First-principles data

Calculations on K2PdBr3Cl (Amm2) with r²SCAN+rVV10 yield an energy of formation of -1.41 eV per atom.
Calculations on NiCr2Se4 (C2/m) with r2SCAN yield a calculated least direct gap of 0.66 eV.
Calculations on Sc2Ni3CuSi4 (P-4m2) with r2SCAN yield a bulk modulus of 150 GPa.
Calculations on Mg4As2Te (R-3m) with HSE06 yield a calculated band gap of 1.34 eV.
Calculations on FeZn (P4/mmm) with r2SCAN yield a net moment of 1.26 μB per atom.
Calculations on CsTaSe6 (C2) with r²SCAN+rVV10 yield a density of 5.29 g/cm³ and a cohesive energy of 3.85 eV/atom.
Calculations on Nb4Te17I4 (C2/c) with r²SCAN+rVV10 yield a calculated band gap of 1.05 eV.
With r²SCAN+rVV10, we obtain for CuRhP2S6 (P-31c) a net moment of 0.00 μB per atom.
Calculations on AgMnTe2 (I-42d) (transition: Curie) with r²SCAN linear response yield a Curie-Weiss temperature by linear response of 620 K and a magnon bandwidth by linear response of 114 meV.
Calculations on MgMn2F6 (C2/m) with r2SCAN yield an energy of formation of -3.20 eV per atom.
Calculations on Fe2CoSn3 (Cmmm) with PBE yield a calculated band gap of 0.00 eV.
Calculations on V7B10P2 (P-6m2) with PBE yield a volume of 8.9 Å³ per atom.
With r2SCAN, we obtain for RbMn3CrS4 (P2) a largest atomic moment of 3.90 μB and a magnetisation of 0.00 T.
Calculations on Cs5Na3Se4 (R3) with PBE yield a calculated band gap of 1.68 eV.
With r2SCAN, we obtain for La2Hf2Ta2N5 (R3m) a net moment of 0.00 μB per atom.
With r2SCAN, we obtain for Na2PrMn2As3 (I4/mmm) a volume of 22.6 Å³ per atom.
Calculations on PtRh2O4 (P2/c) with r2SCAN yield a net moment of 0.00 μB per atom.
Calculations on Cu2MnTe2 (C2/c) with r²SCAN+rVV10 yield a largest atomic moment of 4.20 μB, a magnetisation of 0.00 T and a lead of parallel spins over the best other order of -295 meV per magnetic atom.
Calculations on NaC7 (Cmmm) with r²SCAN+rVV10 yield an energy of formation of 0.03 eV per atom.
Calculations on GdRh2Zn (Fm-3m) with r2SCAN yield a largest atomic moment of 7.02 μB, a magnetisation of 1.25 T, a size of the spin polarisation at Fermi level of 6 % and a lead of parallel spins over the best other order of 5 meV per magnetic atom.
With PBE, we obtain for Cs5Nb2S4Br9 (Immm) an energy of formation of -1.36 eV per atom.
Calculations on cubic barium zirconate (Pm-3m) with r2SCAN yield a calculated band gap of 3.72 eV. Experimentally, BaZrO3 (Pm-3m) has a band gap of 5.0 eV (perovskite, powder, optical spectroscopy).
Calculations on Sc2Ni2Sn (P4/mbm) with PBE yield a density of 6.30 g/cm³, an energy above competing phases of -9 meV/atom, a cohesive energy of 4.79 eV/atom and a states at Fermi level of 0.74 per eV per atom.
With r2SCAN, we obtain for Hf2WTc3 (Ama2) an energy of formation of -0.34 eV per atom.
Calculations on Li4Rh2PbAs (I-42d) with PBE yield a net moment of 0.00 μB per atom.
Calculations on TlYI4 (P-1) with r2SCAN yield a volume of 46.5 Å³ per atom.
Calculations on Rb5Co2S6 (C2/m) with r2SCAN yield a net moment of 0.00 μB per atom.
With PBE, we obtain for MgRh2Cu (Fm-3m) a density of 8.66 g/cm³, an energy above competing phases of 119 meV/atom, a cohesive energy of 4.24 eV/atom and a states at Fermi level of 1.47 per eV per atom.
Calculations on OsO2F (P212121) with r²SCAN+rVV10 yield a largest atomic moment of 0.72 μB, a magnetisation of 0.00 T and a lead of parallel spins over the best other order of -78 meV per magnetic atom.
With r2SCAN, we obtain for PtIrF8 (C2) a volume of 12.7 Å³ per atom.
With r2SCAN, we obtain for LiBeAlN2 (P2_1/c) a net moment of 0.00 μB per atom.
Calculations on Ti5Si3O (P6_3/mcm) with r2SCAN yield a net moment of 0.00 μB per atom.